{"formula": "orthorhombic palladium monogermanide", "xc": "DFT (r2SCAN)", "Drude plasma energy [eV]": 5.2, "root-mean-square Fermi velocity [×10⁶ m/s]": 0.80, "N(E_F) for both spins [per eV per atom]": 0.26, "Eliashberg coupling constant λ": 0.32, "electron-phonon coupling parameter for transport": 0.35, "phonon energy at 50% of the integrated transport EPC strength λ_tr [meV]": 12}
{"formula": "Sr3Al2Si2", "sg": "Immm, No. 71", "xc": "DFT (r2SCAN)", "ħω_p,a [eV]": 3.0, "ω_p (E ∥ b) [eV]": 2.6, "c-axis plasma frequency [eV]": 0.74}
{"formula": "L12 TiIr3", "xc": "DFT (r2SCAN)", "Drude plasma energy [eV]": 6.0, "root-mean-square Fermi velocity [×10⁶ m/s]": 0.52, "N(E_F) for both spins [per eV per atom]": 0.74, "Eliashberg coupling constant λ": 0.43, "electron-phonon coupling parameter for transport": 0.47, "phonon energy at 50% of the integrated transport EPC strength λ_tr [meV]": 18}
{"formula": "Nb4CoSi", "sg": "P4/mcc, No. 124", "xc": "DFT (r2SCAN)", "Drude plasma energy [eV]": 2.7, "root-mean-square Fermi velocity [×10⁶ m/s]": 0.22, "electron–phonon coupling-weighted log-average phonon energy ħω_log [meV]": 19, "Allen–Dynes root-mean-square phonon frequency ω_2 [meV]": 22, "product λ⟨ω²⟩ of electron-phonon coupling strength and mean-square phonon energy [meV²]": 340, "energy below which phonons contribute 50% of the EPC constant λ [meV]": 18}
{"formula": "Ca2YAg3", "sg": "P4/mmm, No. 123", "xc": "DFT (r2SCAN)", "ħω_p,a [eV]": 5.3, "c-axis plasma frequency [eV]": 4.0}
{"formula": "Ho2Au2In", "sg": "P4/mbm, No. 127", "xc": "DFT (r2SCAN)", "ħω_p,a [eV]": 3.1, "c-axis plasma frequency [eV]": 5.6}
{"formula": "Bi2SbTe", "sg": "R-3m", "xc": "PBEsol + SOC", "ħω_p,a [eV]": 6.8, "c-axis plasma frequency [eV]": 7.1}
{"formula": "HfNi4As2", "sg": "P4_2/mnm, No. 136", "xc": "DFT (r2SCAN)", "ħω_p,a [eV]": 3.1, "c-axis plasma frequency [eV]": 3.9}
{"formula": "Rh2Ge", "sg": "Pnma, No. 62", "xc": "DFT (r2SCAN)", "Drude plasma energy [eV]": 3.0, "root-mean-square Fermi velocity [×10⁶ m/s]": 0.24, "electron–phonon coupling-weighted log-average phonon energy ħω_log [meV]": 16, "Allen–Dynes root-mean-square phonon frequency ω_2 [meV]": 18, "product λ⟨ω²⟩ of electron-phonon coupling strength and mean-square phonon energy [meV²]": 150, "energy below which phonons contribute 50% of the EPC constant λ [meV]": 16}
{"formula": "Ba2NiSi3", "sg": "P-62m, No. 189", "xc": "DFT (r2SCAN)", "Drude plasma energy [eV]": 2.7, "root-mean-square Fermi velocity [×10⁶ m/s]": 0.40, "N(E_F) for both spins [per eV per atom]": 0.43, "Eliashberg coupling constant λ": 0.38, "electron-phonon coupling parameter for transport": 0.35, "phonon energy at 50% of the integrated transport EPC strength λ_tr [meV]": 11}
{"formula": "La3Pd4Ge4", "sg": "Immm, No. 71", "xc": "DFT (r2SCAN)", "Drude plasma energy [eV]": 3.4, "root-mean-square Fermi velocity [×10⁶ m/s]": 0.37, "N(E_F) for both spins [per eV per atom]": 0.70, "Eliashberg coupling constant λ": 0.83, "electron-phonon coupling parameter for transport": 0.89, "phonon energy at 50% of the integrated transport EPC strength λ_tr [meV]": 9.3, "observed": "electron–phonon coupling constant = 0.55 (polycrystal, by McMillan's formula, McMillan formula from Tc and calorimetric Debye temperature)"}
{"formula": "Ag2Au3", "sg": "I4/mmm", "xc": "PBEsol + SOC", "Drude plasma energy [eV]": 7.8, "root-mean-square Fermi velocity [×10⁶ m/s]": 1.18, "electron–phonon coupling-weighted log-average phonon energy ħω_log [meV]": 9.9, "Allen–Dynes root-mean-square phonon frequency ω_2 [meV]": 12, "product λ⟨ω²⟩ of electron-phonon coupling strength and mean-square phonon energy [meV²]": 22, "energy below which phonons contribute 50% of the EPC constant λ [meV]": 10}